Calculated properties

According to DFT-PBEsol, the (101) surface plane of tetragonal HfZr2Ge (P42/n) has a specific surface energy of 1.95 J/m2.

According to DFT (r2SCAN), monoclinic Pb2SiO5 (C2/c) has an electron self-trapping energy of 0.73 eV and an electron polaron level below the CBM of 1.69 eV.

According to DFT (r2SCAN), cubic YScMg6 (P-43m) has a bulk modulus B of 40 GPa.

According to DFT (r2SCAN), trigonal Zr12Co4As13 (P-3m1) has a computed bandgap of 0.00 eV.

At the DFT (r2SCAN) level, the (011) surface plane of orthorhombic LiSrBiMoO6 (Pna21) shows a specific surface energy of 0.49 J/m2.

At the r²SCAN+U level, Ac3FeAl2O9 (P-3m1) shows a net magnetization of 0.00 Bohr magnetons per atom.

At the DFT (r2SCAN) level, the (001) surface of ScNi4Si (Cccm) (no spin) shows a specific surface energy of 2.15 J/m2.

According to hybrid DFT (HSE06), MoO3 (Pcca) has a computed bandgap of 2.76 eV. In the lab, MoO3 (orthorhombic alpha-MoO3, Pnma) shows a band gap of 3.2 eV.

According to DFT (r2SCAN), rhombohedral Ni2GeTe (R3m) has a ρ_calc of 7.72 g/cm3, a formation energy ΔEcp relative to the most competing phases of 37 meV atom⁻¹, an E_coh of 4.08 eV per atom and an electronic density of states at the Fermi level N(EF) of 0.47 per eV per atom.

According to r²SCAN+rVV10, Cs2Ca2BiSb (P4/nmm) has a volume of 43.5 Å³/atom.

At the DFT (r2SCAN) level, the (001) surface of Ag3F2 (C2/m) shows a r2SCAN energy change on adsorption of H2 without dissociation of -0.09 eV.

At the DFT (r2SCAN) level, tetragonal ScOs5Al7 (I4mm) shows a volume of 14.2 Å³/atom.

According to r²SCAN+D4, monoclinic Lu4Hf3Se12 (C2/m) has a bulk modulus B of 32 GPa.

At the DFT (r2SCAN) level, the (11-1) surface plane of triclinic Cu11Au7Si2 (P1) shows a specific surface energy of 1.20 J/m2.

At the DFT (r2SCAN) level, LiSr7Ir16O48 (Cm) shows a formation enthalpy of -1.34 eV per atom.

At the DFT (r2SCAN) level, Ti2Be3Ga (P63/mmc) shows a formation enthalpy of -0.35 eV per atom.

According to DFT (r2SCAN), the (010) surface of Cu3HfTa3O12 (P2/c) has a specific surface energy of 1.13 J/m2.

At the PET-MAD, on structures that it relaxed and DFT didn't level, the (001) surface plane of orthorhombic La2ScTiGe2 (Immm) (remark: on (001), next to Ge and La) shows a MLIP activation barrier Ea for N2 dissociation from the gas phase at MLIP-optimized geometries of 1.01 eV, a dissociation barrier of adsorbed N2 (MLIP, on MLIP-relaxed structures) of 1.67 eV, a transition-state energy for N2 dissociation (MLIP energies and geometries) of 1.01 eV and a machine-learned force field (MLFF) energy of side-by-side N2 dissociation products at MLFF-optimized geometries of -0.04 eV.

According to DFT (r2SCAN), orthorhombic Tm2BeO4 (Pnma) has a stabilisation energy of the self-trapped hole relative to the delocalised hole of 0.66 eV and a self-trapped hole level depth of 1.95 eV.

According to DFT (r2SCAN), monoclinic ScSbF8 (C2/m) has a formation enthalpy of -3.15 eV per atom.

According to DFT (r2SCAN), the (001) surface plane of tetragonal Pd5Hg2Sn (P4/mmm) (slab: large) has a r2SCAN-calculated hydrogen adsorption energy ΔE_H of -0.45 eV, a r2SCAN-calculated sulfur adsorption energy ΔE_S of -0.82 eV and a r2SCAN-calculated ΔΔE_ads(H − S) of 0.37 eV.

According to r²SCAN+rVV10, hexagonal Ba2PtZnC6 (P-6m2) has a net magnetization of 0.00 Bohr magnetons per atom.

According to DFT (r2SCAN), alpha-Ga4GeO8 (C2/m) has a ρ_calc of 5.65 g/cm3, a formation energy ΔEcp relative to the most competing phases of 1 meV atom⁻¹ and an E_coh of 4.94 eV per atom.

According to DFT (r2SCAN), Ba8SnO6 (Amm2) has a formation enthalpy of -2.22 eV per atom.